Simulation summary

According to WC, half-Heusler ScNiSb has a bulk modulus of 115 GPa. At the GGA-PBE level, cubic lithium bismuthide shows a bulk modulus of 29 GPa. According to LDA, InGa₂As₃ [I4̄m2, tetragonal] has a bulk modulus of 66 GPa. In the lab, C (diamond) shows a bulk modulus of 443 GPa (isothermal). According to GFN1-xTB (tight binding), lonsdaleite (carbon) has a bulk modulus of 529 GPa. Experiment gives HfGeO4 (I41/a) a bulk modulus of 242 GPa (high-pressure angle-dispersive powder X-ray diffraction). At the MACE-MPA-0 (machine-learned potential) level, hafnium germanate [I4̄m2, tetragonal] shows a bulk modulus of 168 GPa. At the PBEsol+D3 level, Al₃P₂As [P3m1, trigonal] shows a bulk modulus of 84 GPa. At the GGA-PBEsol level, Cd₂HgSeTe₂ [I4̄m2, tetragonal] shows a bulk modulus of 45 GPa. According to GFN1-xTB (tight binding), InGa4AlP6 [R3] has a bulk modulus of 71 GPa.